{"compound": "cubic ZnCo2O4", "space_group": "#227", "method": "HSE06", "calculated direct band gap [eV]": 4.04, "calculated band gap in the presence of spin-orbit coupling [eV]": 3.95, "expt.": "ZnCo2O4 (Fd-3m): optical gap = 2.26 eV (film, optical transmission)"}
{"compound": "triclinic C18H14N8", "space_group": "#2", "method": "r²SCAN+rVV10", "d_NN(C–H) [Å]": 1.08, "d_NN(C–N) [Å]": 1.33, "N–N nearest-neighbor distance [Å]": 1.36, "C–C nearest-neighbor distance [Å]": 1.37}
{"compound": "RhIr", "space_group": "C2/m", "method": "r2SCAN", "mean ε2 over 800–2500 nm (interband only, no Drude term)": 82}
{"compound": "NaCr2Se4", "space_group": "P2/m", "method": "r2SCAN", "cell volume per atom [A^3/atom]": 22.8}
{"compound": "trigonal PdPt3Cu2", "space_group": "#164", "method": "r2SCAN", "B_0 [GPa]": 221}
{"compound": "triclinic C10H8N2O4S", "space_group": "#2", "method": "HSE06", "calculated electronic band gap [eV]": 3.15}
{"compound": "monoclinic Sc5Ga", "space_group": "#8", "method": "r2SCAN", "d_NN(Sc–Ga) [Å]": 2.83}
{"compound": "monoclinic NiCu5Zn", "space_group": "#8", "method": "r2SCAN", "small-sphere absorption in water over the 400–700 nm range [μm²/μm³]": 21, "small-sphere absorption in water over the 700–1350 nm range [μm²/μm³]": 4.1}